First-principles data

LDA predicts that the (100) surface of YNiO3 (space group Pnma) (5.5 Å film) has an ionization energy of 5.9 eV.
r²SCAN+D4 predicts that P substituting for O (6-fold site) in Ca2Ga2O5 (space group Ima2) (1 in 20) has a total magnetic moment per cell of 1 μB and a maximum site-projected spin moment of 0.365 μB.
PET-MAD-S 1.6 (machine-learned potential) predicts that a neutral Si vacancy (site 7 of 7) in Si7C3Ge4 (space group Cm) (42-atom cell, from the pure elements) has a formation energy of 0.9 eV.
GAM gives a Zn-for-Al substitution (Zn_Al) in Sc-Cu-Al compound ScCu4Al (space group F-43m) (substitution level 1/4) an energy of substitution of 0.4 eV.
optB86b-vdW predicts that Cu2PSe4 (space group I-42m) (remark: doubtful: it includes the strain energy of another functional's geometry) has a ΔE_f of -0.1 eV per atom.
AM05 predicts that a La-for-Ca substitution (La_Ca) in Ca-Al compound CaAl4 (space group I4/mmm) (substitution level 1/9) has an electronic density of states near the Fermi level (within about 0.4 eV) of 0.366 states/eV per atom.
LDA predicts that a (11-20)-oriented Ca3SeC3 surface (space group P-6m2) (8.1 Å thick layer) has an ionization energy of 3.4 eV.
r²SCAN+SOC predicts that a (100) slab of Ti-Pd compound Ti5Pd (space group Cmmm) (4.4 Å thick layer) has an electronic density of states near the Fermi level (within about 0.2 eV) of 1.869 states/eV per atom.
LDA predicts that a Bi-for-Si substitution (Bi_Si) (site 2 of 2) in coesite (SiO2) (substitution level 1/8) has a total magnetic moment per cell of 1 μB and a maximum site-projected spin moment of 0.252 μB.
SevenNet-l3i5 (machine-learned potential) gives SrPbTe2 (space group P-31m) a G_H of 15.04 GPa, a Young's modulus (Voigt–Reuss–Hill average) of 38.53 GPa, an enthalpy of mixing ΔH_mix from the P63/mmc end members SrTe and PbTe of 2.201 meV/atom, a Poisson's ratio ν_H in the Hill approximation of 0.281, a longitudinal sound speed in the polycrystalline material of 2.839 km/s and a transverse acoustic velocity v_T in polycrystalline form of 1.567 km/s.
rVV10 gives a P-for-S substitution (P_S) in ordered GeS0.25Se0.75 (space group P21) (substitution level 1/4) a computed largest energy gap near the Fermi level of 0.850 eV and a computed HOMO-LUMO energy gap ΔE_HL of 0.000 eV. Measurements on GeS0.25Se0.75 (alloy, Pnma) find a band gap of 1.27 eV (nanostructure, diffuse reflectance).
AM05 predicts that a Pt-for-Rh substitution (Pt_Rh) in RhBO3 (space group R-3c) (substitution level 1/8) has a computed largest energy gap near the Fermi level of 0.875 eV and a computed HOMO-LUMO energy gap ΔE_HL of 0.000 eV.